{"compound": "orthorhombic Ta2ZrSi6", "space_group": "C222", "method": "PET-OMat-S (machine-learned potential)", "lowest optical-branch frequency at the BZ center (negative for an imaginary mode) [cm^-1]": 104.3}
{"compound": "tetragonal Ni2AuCu3", "space_group": "P4/mmm", "method": "r2SCAN", "lowest optical-branch frequency at the BZ center (negative for an imaginary mode) [cm^-1]": 95.90}
{"compound": "2H-MoTe2", "space_group": "P6_3/mmc", "system": "at 3 GPa", "method": "rev-vdW-DF2", "lowest optical-branch frequency at the BZ center (negative for an imaginary mode) [cm^-1]": 34.10, "average lattice thermal conductivity at 300 K [W/m·K]": 16.30, "lattice contribution to the thermal conductivity normal to the c axis at 300 K [W/m·K]": 21.62, "c-axis lattice thermal conductivity at 300 K [W/m·K]": 5.682, "isotopically pure lattice thermal conductivity κ_pure at 300 K, averaged over x, y and z [W/m·K]": 17.44, "expt.": "MoTe2 (P63/mmc) at ambient pressure: thermal conductivity 2.5 W/(m K) (single crystal, along c, 300 K, TDTR), thermal conductivity 19 W/(m K) (single crystal, in the basal plane, 300 K, beam-offset TDTR)"}
{"compound": "cubic IrRhCdIn", "space_group": "F-43m", "method": "PBEsol", "lowest optical-branch frequency at the BZ center (negative for an imaginary mode) [cm^-1]": 132.8}
{"compound": "cubic PdCuGa2", "space_group": "Fm-3m", "method": "PET-OMAD-S (machine-learned potential)", "lowest optical-branch frequency at the BZ center (negative for an imaginary mode) [cm^-1]": 77.22}
{"compound": "HfTaInAl", "space_group": "P4mm", "method": "PBEsol", "lowest optical-branch frequency at the BZ center (negative for an imaginary mode) [cm^-1]": 86.06, "300 K lattice-scattering resistivity in the basal plane [micro-ohm cm]": 15.21, "phonon-limited resistivity along the c axis at 300 K [micro-ohm cm]": 23.98, "electron-phonon coupling constant λ": 0.278, "electronic mean free path at T = 300 K [nm]": 9.703}
{"compound": "tetragonal Ti3Mo2Pt", "space_group": "P4/mmm", "system": "at 2 GPa", "method": "r2SCAN", "lowest optical-branch frequency at the BZ center (negative for an imaginary mode) [cm^-1]": 66.91}
{"compound": "CdPbO3", "space_group": "R-3", "method": "SevenNet-0 (machine-learned potential)", "lowest optical-branch frequency at the BZ center (negative for an imaginary mode) [cm^-1]": 79.46}
{"compound": "trigonal Ag2TeF6", "space_group": "P-31m", "method": "r2SCAN", "remark": "doubtful: it relaxed to a cell whose proportions differ from the given one's by over 8%", "lowest optical-branch frequency at the BZ center (negative for an imaginary mode) [cm^-1]": -135.4}
{"compound": "tetragonal Y2Ag", "space_group": "I4/mcm", "method": "PET-OMat-S (machine-learned potential)", "lowest optical-branch frequency at the BZ center (negative for an imaginary mode) [cm^-1]": 55.09}
{"compound": "cubic Sr4Ag", "space_group": "Pm-3m", "method": "r2SCAN", "lowest optical-branch frequency at the BZ center (negative for an imaginary mode) [cm^-1]": 42.21, "electron-phonon coupling constant λ": 0.169, "electronic mean free path at T = 300 K [nm]": 15.34}
{"compound": "trigonal NiCuPb2", "space_group": "P-3m1", "method": "PET-OMat-S (machine-learned potential)", "lowest optical-branch frequency at the BZ center (negative for an imaginary mode) [cm^-1]": 85.04}